Simulation summary

compound	space group	case	functional	remark	result	experiment
ordered Cd<sub>0.75</sub>Mg<sub>0.25</sub>Se	R3m	-	BEEF-vdW	-	hole conductivity effective mass (directional harmonic mean) 0.251 m_e	-
BaPtBiO<sub>6</sub>	P-31m	-	r²SCAN	-	calculated density 7.188 g/cm^3; mean distance to the closest neighbouring atom 2.121 Å; lattice parameter along the a axis 5.454 Å; unit cell dimension c 11.43 Å	-
Ge4SeTe3	Pm	-	GGA-PBEsol	-	volume 25 Å³ per atom	-
C7H9NO6S	P-1	-	rVV10	-	lowest zone-centre optic mode frequency (negative when imaginary) 50.91 cm-1	-
RbTlAg<sub>2</sub>Te<sub>2</sub>	P-3m1	P-3m1 order with 62% unlike pairs	HSE	-	relative energy vs. the P-3m1 ordering with 25% heteroatomic pairs 6.022 meV atom⁻¹	-
Pb4GeS5	I4	-2.4% biaxial strain in the (001) plane	HSE	-	threshold energy for strong absorption (10 per micrometer) 1.783 eV; R at 589 nm 42.50 %; real part of the complex refractive index at 589 nm 4.577; k (589 nm) 0.860; real part of the complex refractive index at 193 nm 1.079; k (193 nm) 1.967	-
CdAu2Ga	P63/mmc	-	LDA	doubtful: it includes the strain energy of another functional's geometry	formation enthalpy -0.2 eV/atom	-
HgGeSe	Pmn2<sub>1</sub>	+3.6% biaxial strain in the (001) plane	GGA-PBEsol	doubtful	strain energy per atom 11.34 meV atom⁻¹	-
CsCuO	I4/mmm	-	AM05	-	computed bandgap energy 1.0 eV	-
AgGeInS4	I-4, #82	-	r²SCAN	doubtful	hole conductivity effective mass (directional harmonic mean) 1.022 m_e	-
mercury selenide (HgSe)	R3m	-	r²SCAN	-	volume 30 Å³ per atom	HgSe (F-43m): volume 27.98 Å³/atom (diffraction)
LaGd<sub>2</sub>SnO	P4/mmm	-	PBEsol+SOC	not the ground state	net magnetization 2.8 μB/atom	-
AgPSe	Pnma	-	r²SCAN	-	longest P bond length in the first coordination shell 2.400 Å	-
ZrNbSe<sub>3</sub>Te	Pm	+1.5% biaxial strain in the (001) plane	rVV10	-	volume 26 Å³ per atom	-
Ti<sub>4</sub>CoPd	P4/mmm	-	LDA	-	net magnetization 0.0 μB/atom	-
CsGeTaS<sub>5</sub>	P-1	+1.2% biaxial strain in the (001) plane	HSE	-	computed minimum direct band gap 1.958 eV	-
ordered Mg<sub>0.5</sub>Cd<sub>0.5</sub>CoNiIn	P-4m2	at 8 GPa	MS-PBEl	-	electronic density of states near the Fermi level (within about 0.2 eV) 0.474 states/eV per atom; spin polarization near the Fermi level -14.74 %; largest local magnetic moment (spin contribution) 1.306 μB	-
zinc sulfide (ZnS)	P4<sub>2</sub>/mnm	-	BEEF-vdW	-	formation enthalpy -0.8 eV/atom	ZnS (F-43m): formation enthalpy -206.1 kJ/mol
LaLu<sub>5</sub>N<sub>6</sub>	C2/m	-	GGA-PBEsol	-	computed bandgap energy 0.0 eV	-
SrV2MoO8	C2/m	-2.25% biaxial strain in the (010) plane	mTASK	-	computed bandgap energy 0.0 eV	-
ordered GeSe<sub>0.75</sub>Te<sub>0.25</sub>	Pm	-	evGW0@r2SCAN	-	computed minimum direct band gap 0.998 eV	-
ScVNO	P4/mmm	on the lattice of LuVNO	GGA-PBEsol	-	largest local magnetic moment (spin contribution) 2.098 μB	-
C<sub>4</sub>H<sub>12</sub>Cl<sub>2</sub>CoN<sub>20</sub>	P4nc	at 16 GPa	PET-OMat-S (machine-learned potential)	-	volume 8 Å³ per atom	C4H12Cl2CoN20 (P4nc) at ambient pressure: volume 10.23 Å³/atom (153 K, diffraction)
Ti<sub>2</sub>CoSi<sub>2</sub>	P4/mbm	-	HSE	-	computed bandgap energy 0.0 eV	-
Lu<sub>6</sub>PtIn<sub>2</sub>	P-62m	-	r²SCAN	-	volume 26 Å³ per atom	-
NbMoCu<sub>3</sub>Al<sub>3</sub>	Pmm2	+1.2% uniaxial strain along [001]	GGA-PBEsol	-	volume 14 Å³ per atom	-
indium vanadate-V	-	+1.6% biaxial strain in the (001) plane	GGA-PBEsol	-	volume 11 Å³ per atom	unstrained InVO4 (Cmcm): volume 13.53 Å³/atom (diffraction)
carbon ditelluride (CTe<sub>2</sub>)	Ibam	-	rVV10	-	incompressibility 10 GPa	-
LaCuAuSn<sub>2</sub>	I-4m2	on the lattice of LaCuAuGe2	PBEsol+D3(BJ)	-	electronic density of states near the Fermi level (within about 0.2 eV) 0.251 states/eV per atom	-
ordered RuSi<sub>0.5</sub>Ge<sub>0.5</sub>	Fm-3m	-	WC	doubtful: it includes the strain energy of another functional's geometry	energy relative to the P-3m1 ordering 12.69 meV atom⁻¹	-
WIr<sub>2</sub>Co	Ama2	-	BEEF-vdW	doubtful	formation enthalpy -0.2 eV/atom	-
SrBi<sub>2</sub>PbO<sub>6</sub>	R3	-	SCAN	doubtful	conduction-band effective mass 3.45 m_e	-